Simulation summary

crystal  symmetry  functional  cell volume per atom [Å3/atom]  measured
MnPdTe4  C2/m  r2SCAN+rVV10  25.4  -
K3Sn5Cl3F10  Cmcm  r2SCAN+rVV10  19.6  volume 20.22 Å³/atom (173 K, diffraction)
CsCo2PuBr8  R-3  r2SCAN+U  34.5  -
Rb2CdU2Te6  C2/m  r2SCAN+rVV10  39.4  -
NH4(HF)7F  P2_1/c  r2SCAN+rVV10  8.4  volume 9.36 Å³/atom (diffraction)
V  Pmma  DFT-r2SCAN  13.4  V (Im-3m): volume 13.89 Å³/atom (diffraction)
BaCaAu2  Amm2  DFT-r2SCAN  29.6  -
TaRh2  Cmmm  DFT-r2SCAN  14.9  -
YPd2P2  I4/mmm  DFT-r2SCAN  16.4  -
CaMg14VO16  P4/mmm  r2SCAN+U  9.7  -
C20H44N4NiO4P2S4  P-1  r2SCAN+rVV10  9.8  -
ordered V2Ga0.5Al0.5  P4/mmm  DFT-r2SCAN  14.0  -
RbRh4O8  C2/m  DFT-r2SCAN  12.0  -
SrP  P-62m  r2SCAN+rVV10  28.1  volume 28.14 Å³/atom (diffraction)
Na5AgCl6  C2/m  DFT-r2SCAN  21.9  -
NaTlCe2Te4  P2/m  r2SCAN+rVV10  35.4  -
BaIn2Ga  Amm2  DFT-r2SCAN  28.6  -
K2Zn2AsP  P-6m2  r2SCAN+rVV10  24.7  -
Sr3LaTi2O8  P1  r2SCAN+U  13.8  -
LaPt2Ga  Pnma  DFT-r2SCAN  20.8  -
La3Y2NpN6  C2/m  DFT-r2SCAN  16.5  -
Ba3Bi2CdO9  P-3m1  DFT-r2SCAN  15.7  -
SrCa2Ag  P4mm  DFT-r2SCAN  36.4  -
Zr6Fe2N  P21/c  DFT-r2SCAN  18.3  -